{"formula": "CsFeNb2O7", "sg": "Pmc21", "xc": "PBE+U", "volume [Å³/atom]": 14.4}
{"formula": "Pb2SnTiO6", "sg": "P4/mmm", "xc": "PBE", "mean electron mass [m_e]": 0.31}
{"formula": "Nb₂S₅", "sg": "P2/m", "xc": "LDA", "remark": "doubtful: it includes the strain energy of another functional's geometry", "energy relative to the C2/m structure [meV/atom]": -31.99}
{"formula": "LiCaPb", "sg": "P-6m2", "xc": "r2SCAN+SOC", "energy of formation [eV/atom]": -0.63}
{"formula": "BGaNSb", "sg": "Pmm2", "case": "at 1.5 GPa", "xc": "rev-vdW-DF2", "remark": "doubtful", "mean Fermi velocity [10⁵ m/s]": 7.496}
{"formula": "Fe₃NRh", "sg": "Pm-3m", "xc": "WC", "net moment [μB/atom]": 1.38, "measured": "saturation moment per atom 1.66 μB (powder, saturation magnetisation)"}
{"formula": "Ba₂O₆PbTi", "sg": "Amm2", "case": "-1.5% uniaxial strain along [100]", "xc": "MACE-MPA-0+D3(BJ) (machine-learned potential)", "energy relative to the unstrained cell [meV/atom]": 1.730, "uniaxial stress, positive in tension [GPa]": -2.483}
{"formula": "Br₈Cd₃Zn", "case": "isolated sheet, on the lattice of Cd3ZnCl8", "xc": "AM05", "ionization energy [eV]": 6.63}
{"formula": "HfO₃Pb", "sg": "I4/m", "xc": "PBE", "mean electron mass [m_e]": 0.38}
{"formula": "Pt3PdGeSi3", "sg": "Pm", "case": "+3% biaxial strain in the (010) plane", "xc": "r²SCAN", "computed band gap [eV]": 0.00}
{"formula": "SnTa2CGe2", "sg": "I-4m2", "xc": "AM05", "remark": "doubtful: it includes the strain energy of another functional's geometry", "energy of formation [eV/atom]": 0.34}
{"formula": "Pb₃STe₂", "sg": "I4/mmm", "xc": "HSE03", "computed smallest direct gap [eV]": 0.610}
{"formula": "LaLuO₃", "sg": "P3m1", "case": "-1.6% biaxial strain in the (0001) plane", "xc": "SCAN", "computed smallest direct gap [eV]": 4.864, "measured": "LaLuO3 (Pnma): optical gap 5.6 eV (at an unstated temperature, on a single crystal)"}
{"formula": "ClHg", "sg": "I4/mmm", "xc": "r2SCAN+rVV10", "energy of formation [eV/atom]": -0.71, "measured": "formation enthalpy -265.2 kJ/mol for Hg2Cl2, or -0.6872 eV/atom (compiled standard thermodynamic table)"}
{"formula": "Ag3ClBr2", "sg": "P-3m1", "xc": "GFN1-xTB (tight binding)", "remark": "doubtful", "hole mass (harmonic mean over directions) [m_e]": 0.781}
{"formula": "MnPtPdNi", "sg": "Pmmm", "xc": "PBEsol", "density [g/cm³]": 13.03, "mean distance to the nearest neighbour [Å]": 2.633, "lattice constant a [Å]": 3.657, "lattice constant b [Å]": 3.789, "lattice constant c [Å]": 3.817, "mean distance from the Mn site to its 12 nearest neighbours [Å]": 2.655}